{"compound": "tungsten thiotetrachloride (WSCl4)", "space_group": "P-1", "measured": "volume 26.27 Å³/atom (diffraction)", "method": "HSE06+D3(BJ)", "average volume per atom [Å3/atom]": 25.1}
{"compound": "CrMn2Ni", "space_group": "Fm-3m", "system": "+2.4% biaxial strain in the (001) plane", "method": "DFT (PBEsol)", "remark": "doubtful", "magnetic moment [μ_B/atom]": 1.04}